- Sr2Sb2O2S3 in C2/m, -1.2% biaxial strain in the (001) plane: DD-RSH-CAM calculated energy band gap 1.80 eV [expt.: unstrained Sr2Sb2O2S3 (P21/c): band gap = 2.44 eV (powder, diffuse reflectance)]
- ScNbO4 in C2/m, +2.4% biaxial strain in the (001) plane: DSH calculated energy band gap 6.10 eV [expt.: unstrained ScNbO4 (monoclinic wolframite-type, P2/c): band gap = 4.8 eV (powder, UV-vis diffuse reflectance)]
- V2Re in P-3m1: PET-MAD-S 1.6 (machine-learned potential) ΔHf -0.36 eV per atom
- ordered Ge1.5Si1.5C in Pmm2: rSCAN (remark: doubtful: the gap is so narrow that the bands may be crossed or inverted) calculated lowest direct bandgap 0.075 eV
- CaPb2WO6 in C2/m: DFT (PBEsol) atomic volume 14.0 A^3/atom
- Rb3K3Te2SSe3 in R3: DFT (PBEsol) (remark: doubtful) mean high-frequency relative permittivity 3.982, zero-frequency electronic refractive index (directional average) 1.996
- YSc2InN4 in I4/mmm: HSE06 hybrid DFT calculated energy band gap 1.63 eV
- AuGaSe2 in R-3m: PET-OMat-S (machine-learned potential) atomic volume 24.9 A^3/atom